First-principles data

crystal & symmetry & case & functional & remark & m$_e$* [m₀] & experiment \\
\hline
Al$_4$Te$_2$SeS & P3m1 & - & LDA & - & 0.42 & - \\
Li$_2$TaNbSe$_6$ & R3 & - & PBEsol & - & 0.63 & - \\
Tl9Sb2AsS9 & P3m1 & +1% biaxial strain in the (11-20) plane & RPBE & - & 0.63 & - \\
SnGa$_4$Se$_7$ & Pc & -1% uniaxial strain along [001] & r2SCAN & - & 0.28 & - \\
Sr$_2$PbTiO$_6$ & Amm2 & - & r2SCAN & - & 0.65 & - \\
SrYbMg$_4$Sb$_4$ & P2/m & - & PBEsol+U & - & 0.26 & - \\
CdAlS$_2$Cl & P2/m & - & LDA & - & 0.24 & - \\
PbZrO2Se & P4mm & -1% biaxial strain in the (100) plane & LDA & doubtful & 0.66 & - \\
ScAl$_3$O$_6$ & Pm & - & PBEsol & - & 0.51 & - \\
TiSiO$_4$ & F$\bar{4}$3m & - & PBEsol & - & 3.64 & - \\
W$_2$Mo$_2$S$_7$Se & Pm & -0.5% biaxial strain in the (001) plane & LDA & doubtful: the k-points may have missed a band edge, or a crossing of bands & 0.55 & - \\
hexagonal WO$_3$ & P6/mmm & at 6 GPa & PBEsol & - & 0.24 & WO3 (P21/c) at ambient pressure: electron mass 0.9 m_e (298 K, approximate value) \\
GeSi3O8 & Cmmm & - & PBE & - & 0.42 & - \\
CdInAlO$_4$ & R3m & +1.5% biaxial strain in the (0001) plane, other dimensions held & LDA & - & 0.21 & - \\
WSSe & P$\bar{6}$m2 & - & PBE+D3(BJ) & doubtful & 0.44 & - \\
K$_2$SeBr$_6$ & Fm$\bar{3}$m & - & GLLB-SC & - & 0.40 & - \\
Sn$_2$Si$_2$SO$_7$ & Cm & - & LDA & - & 0.31 & - \\
Mg$_3$Zn$_4$S$_2$Se$_5$ & R3m & +3.38% shear strain between [1-100] and [0001] & PBE & - & 0.15 & - \\
wurtzite CuCl & P63mc & - & r2SCAN & - & 0.27 & CuCl (F-43m): electron mass 0.5 m_e (quoted handbook value) \\
Mg$_3$CdZn$_2$S$_6$ & P3m1 & - & revPBE & - & 0.21 & - \\
Ga$_2$AlAs$_3$ & Imm2 & - & PBEsol & - & 0.04 & - \\
CdHgZnTe$_3$ & Imm2 & -1.5% biaxial strain in the (001) plane & r2SCAN & - & 0.06 & - \\
ScBiAl$_2$O$_6$ & P4/mmm & on the lattice of LuBiAl2O6 & r2SCAN & - & 0.64 & - \\
InScN$_2$ & P4/mmm & - & WC & - & 0.10 & - \\